| Crystal | Symmetry | System | Functional | Result | experimental value |
|---|---|---|---|---|---|
| Ca1 Ge1 Mg2 | P4/nmm | - | r²SCAN | colour CIELAB (L*) 80; colour CIELAB (a*) -9; colour CIELAB (b*) 0.00; colour CIELAB (C*) 9 | - |
| C4H10Cl2S2Zn | P21/c | - | r2SCAN+rVV10 | electrons per atom (filled shells, Zn 3d) 10; band centre from the valence band top (filled shells, Zn 3d) -5.24 eV; electrons per atom (filled shells, C 2p) 3.4; electrons per atom (filled shells, H 1s) 0.7; band centre from the valence band top (filled shells, H 1s) -5.35 eV; electrons per atom (filled shells, S 3p) 4.2 | - |
| Au1 Cu1 Zr6 | Pm-3 | - | r²SCAN | mean Bader charge (Zr) 0.67 e; mean Bader charge (Cu) -1.64 e; mean Bader charge (Au) -2.35 e | - |
| InGa3N4 | Cm | - | HSE | calculated least direct gap 2.18 eV; calculated band gap with spin-orbit coupling 2.18 eV | In0.25Ga0.75N (alloy, wurtzite, P63mc): band gap = 2.71 eV (film, spectroscopic ellipsometry) |
| Cd1 K1 Li1 Se2 | P3m1 | - | r2SCAN+rVV10 | electrons per atom (filled shells, K 3p) 6.0; band centre from the valence band top (filled shells, K 3p) -13.19 eV; electrons per atom (filled shells, Cd 4d) 10; band centre from the valence band top (filled shells, Cd 4d) -7.91 eV; electrons per atom (filled shells, Se 4p) 5.3; band centre from the valence band top (filled shells, Se 4p) -1.47 eV | - |
| Mo1 Pd6 Sn1 | P4/mmm | - | r²SCAN | nearest neighbours (Mo–Pd) 2.75 Å; nearest neighbours (Pd–Pd) 2.75 Å; nearest neighbours (Pd–Sn) 2.79 Å | - |
| Ba1 Cr10 S16 | P-1 | - | r²SCAN | field gradient Vzz (Ba) -5.45 ×10²¹ V/m²; field gradient's asymmetry (Ba) 0.12; quadrupole coupling size (Ba) 31.1 MHz; highest NQR line (Ba) 15.6 MHz | - |
| Cl8 Fr1 V2 | C2/m | - | r2SCAN+U+rVV10 | mean Bader basin volume (Fr) 43.0 Å³; mean Bader basin volume (V) 10.2 Å³; mean Bader basin volume (Cl) 33.8 Å³ | - |
| Ti4VAu3 | P4/mmm | - | r²SCAN | magnetisation 0.083 T; spin polarisation at Fermi level -6 % | - |
| Hf5 Sb2 Sn1 | I4/mcm | - | r²SCAN | permittivity at 633 nm (ε1) 2.1; permittivity at 633 nm (ε2) 18 | - |
| Al3 Co1 | Pnma | - | r²SCAN | elastic constant (C44) 69.9 GPa; elastic constant (C55) 68.5 GPa; elastic constant (C66) 78.9 GPa | - |
| Ag1 Ti1 Zn2 | Fm-3m | - | r²SCAN | electrons per atom (filled shells, Ti 3d) 3.4; band centre from the Fermi level (filled shells, Ti 3d) -1.61 eV; electrons per atom (filled shells, Ag 4d) 9.8; band centre from the Fermi level (filled shells, Ag 4d) -5.50 eV; electrons per atom (filled shells, Zn 3d) 9.9; band centre from the Fermi level (filled shells, Zn 3d) -7.77 eV | - |
| Sn1 Sr1 | Cmcm | - | r²SCAN | wavelength (dip in reflectance) 510 nm; reflectance (dip in reflectance) 42 % | - |
| Ag2NbV2S6 | P-1 | - | HSE | calculated least direct gap 0.93 eV | - |
| Ba1 Cu1 Ge3 Sr1 | Fmmm | - | r²SCAN | field gradient Vzz (Ba) 3.23 ×10²¹ V/m²; field gradient's asymmetry (Ba) 0.58; quadrupole coupling size (Ba) 18.4 MHz; highest NQR line (Ba) 9.70 MHz; field gradient Vzz (Sr) -1.11 ×10²¹ V/m²; field gradient's asymmetry (Sr) 0.43 | - |
| Pd7Ga | Fm-3m | - | r²SCAN | interband ε2 (0.5 eV) 181; interband ε2 (0.75 eV) 100; interband ε2 (1 eV) 53; interband ε2 (1.25 eV) 32; interband ε2 (1.5 eV) 30; interband ε2 (2 eV) 17 | - |
| CaMgGa3 | Cmcm | - | r²SCAN | wavelength (dip in reflectance) 510 nm; reflectance (dip in reflectance) 43 % | - |
| N2 Sn1 Sr1 | I-42d | 119Sn Mössbauer resonance | r²SCAN | isomer shift against CaSnO3 or SnO2 (Sn) 0.94 mm/s; quadrupole splitting (Sn) -0.70 mm/s; field gradient Vzz (Sn) 8.43 ×10²¹ V/m²; field gradient's asymmetry (Sn) 0.00 | - |
| Cr1 O6 Pa1 Pt1 | P-31c | - | r²SCAN | net magnetic moment 0.00 μB/atom | - |
| ZrMnGe | Pnma | - | r²SCAN | resistivity times mean free path along worst axis 90.3 ×10⁻¹⁶ Ω m² | - |
| Cu1 Hg1 Mn2 O6 | C2/m | - | r2SCAN+U | electron density of states mass 2.9 m_e; effective density of conduction states at 300 K 1.2e+20 per cm³; distance to the next conduction band of its spin 0.37 eV; hole mass 3.5 m_e; hole density of states mass 3.8 m_e; effective density of valence states at 300 K 1.8e+20 per cm³ | - |
| Fe1 Hf1 Ni1 Zr1 | F-43m | - | r2SCAN+SOC | orbital moments (spins along a, Hf) -0.012 μB; orbital moments (spins along a, Zr) -0.016 μB; orbital moments (spins along a, Fe) 0.020 μB; orbital moments (spins along a, Ni) 0.038 μB | - |
| LaZnBi2 | P4/nmm | - | r2SCAN+rVV10 | electrons per atom (filled shells, La 5d) 2.2; electrons per atom (filled shells, La 4f) 0.2; band centre from the Fermi level (filled shells, La 4f) -1.57 eV; electrons per atom (filled shells, Zn 3d) 10; band centre from the Fermi level (filled shells, Zn 3d) -8.19 eV; electrons per atom (filled shells, Bi 6s) 1.7 | - |
| pseudowollastonite (calcium metasilicate) | C2/c | - | r²SCAN | mean electron effective mass 0.49 m_e | - |
| Sc2Co3Cu | R-3m | - | r²SCAN | absorption of a small sphere in water (400 to 700 nm) 15 μm²/μm³; absorption of a small sphere in water (700 to 1350 nm) 4.3 μm²/μm³ | - |
| potassium selenocyanate | P21/c | - | r2SCAN+rVV10 | hydrostatic bulk modulus 12.9 GPa | - |
| Mo1 Nb6 Sn1 | Pm-3 | - | r²SCAN | mean Bader basin volume (Nb) 17.0 Å³; mean Bader basin volume (Mo) 20.4 Å³; mean Bader basin volume (Sn) 22.6 Å³ | - |
| Ca1 Cs2 O12 Pu3 | P-1 | - | r²SCAN | effective density of valence states at 300 K 4.4e+20 per cm³; distance to the next valence band of its spin 0.60 eV; distance to the valence top of the other spin 0.74 eV | - |
| Co1 Ga4 Ir2 La1 | R-3m | - | r²SCAN | states at the Fermi level 0.46 per eV per atom | - |
| In3 Mg4 Pt2 | C2/m | - | r²SCAN | bulk modulus 71 GPa | - |
| Ag2 Fe1 La8 | C2/m | - | r²SCAN | electrons per atom (filled shells, Ag 4d) 9.7; band centre from the Fermi level (filled shells, Ag 4d) -5.15 eV | - |
| Ag1 Be1 F5 K1 | C2/c | - | r²SCAN | formation energy -2.58 eV/atom | - |